DFT results

Crystal  Symmetry  System  lab value  Method  Remark  top zone-centre optical mode [cm^-1]
thallous telluride  C2/m  cell parameters taken from In<sub>2</sub>Te  -  PBEsol  without LO-TO splitting  111
half-Heusler IrSbTi  -  -  -  LDA  without LO-TO splitting  229
BiFeTe  P2<sub>1</sub>/c  -  -  r2SCAN  doubtful: the cells may differ in a second way, such as a distortion that only some of them made, so their differences needn't come from the stated change; without LO-TO splitting  278
GaNb<sub>2</sub>PbSb<sub>2</sub>  P-4m2  cell parameters taken from GeNb<sub>2</sub>GaSb<sub>2</sub>  -  PET-OMat-S (machine-learned potential)  without LO-TO splitting  249
Ag<sub>2</sub>CaSr  Fm-3m  -  -  optPBE-vdW  without LO-TO splitting  155
R-31  P2<sub>1</sub>  under an applied pressure of 1 GPa  -  r2SCAN+D3(BJ)  without LO-TO splitting  3213
cubic dicalcium silicide  -  -  -  HSE06  without LO-TO splitting  225
Cd<sub>3</sub>Mg<sub>2</sub>S<sub>3</sub>Se<sub>2</sub>  R3m  -  -  PET-MAD-S 1.6+D3(BJ) (machine-learned potential)  without LO-TO splitting  375
ZrCoBi  F-43m  -2% uniaxial strain along [110]  -  PBEsol  without LO-TO splitting  232
cubic perovskite strontium ferrate(IV)  Pm-3m  uniaxial strain ε = +4.5% along [001]  unstrained SrFeO3 (cubic perovskite, Pm-3m): highest zone-centre phonon 559 cm⁻¹ (300 K, far-infrared ellipsometry)  HISS  without LO-TO splitting  565
SeSr<sub>9</sub>Te<sub>2</sub>  C2/m  -  -  PBEsol  without LO-TO splitting  130
1T-palladium diselenide  -  under an applied pressure of 20 GPa  PdSe2 (orthorhombic puckered pentagonal layered, Pbca) at ambient pressure: highest zone-centre phonon 271.5 cm⁻¹ (300 K, Raman)  HSE12s  without LO-TO splitting  276
CaSr<sub>2</sub>Zn<sub>3</sub>  P4/mmm  -  -  SevenNet-0 (machine-learned potential)  without LO-TO splitting  147
Ti6O  P-31m  -  -  HSE06  without LO-TO splitting  511
La<sub>3</sub>NSn  Imm2  -  -  MACE-MPA-0 (machine-learned potential)  without LO-TO splitting  363
lanthanum disilicide  I4<sub>1</sub>/amd  cell parameters taken from YSi<sub>2</sub>  -  r2SCAN  without LO-TO splitting  450
CFeY<sub>2</sub>Zn  P4/mmm  +3.6% strain along the [110] axis, no transverse cell relaxation  -  PET-OMat-S (machine-learned potential)  without LO-TO splitting  707
BiCsNa<sub>2</sub>  Pmmn  under an applied pressure of 3 GPa  -  PBEsol  doubtful: the result may have an error that comes from the set-up or the analysis; without LO-TO splitting  175
ilmenite-type nickel titanium oxide  -  uniaxial strain ε = +1.5% along [1-100]  unstrained NiTiO3 (R-3): highest zone-centre phonon 705 cm⁻¹ (powder, Raman spectroscopy)  PBEsol  not the ground state; without LO-TO splitting  654
GaKSi  P6<sub>3</sub>/mmc  -  -  PBEsol  without LO-TO splitting  378
GaNb<sub>2</sub>Ta  P4/mmm  -  -  PBEsol  without LO-TO splitting  228
Sr2IrH5  I4mm  +1.2% uniaxial strain along [001]  -  LDA  without LO-TO splitting  1975
PtS2Cl6  P-1  at 4 GPa  -  rVV10  without LO-TO splitting  455
Heusler Co<sub>2</sub>FeSn  -  -  -  PET-OMat-S (machine-learned potential)  without LO-TO splitting  222